PtAu (P-6m2), +2.25% biaxial strain in the (0001) plane | revPBE (remark: doubtful) | density of states within about 0.2 eV of the Fermi level 0.600 states/eV per atom | energy relative to the unstrained cell 14.46 meV/atom
PdNiGe2 (P21/m) | PBEsol | volume 15 Å³/atom
LiAlO2 (lithium aluminate) (P63/mmc) | PBE | volume 10 Å³/atom [experiment: LiAlO2 (P41212): volume = 10.43 Å³/atom (345 K, diffraction)]
TaNbC (P3m1), -1.2% uniaxial strain along [1-100] | PBE | mean transverse strain 0.335 %
HfZr2TiN4 (Cmme) | optB88-vdW | density of states within about 0.4 eV of the Fermi level 0.360 states/eV per atom
CrPtSe2 (P-3m1) | PBE | formation energy -0.1 eV/atom
GeSiO4 (Cc), -1% biaxial strain in the (100) plane | revTPSS | calculated smallest direct gap 4.534 eV
NbZr3Si4 (Pmmm) | r2SCAN | volume 18 Å³/atom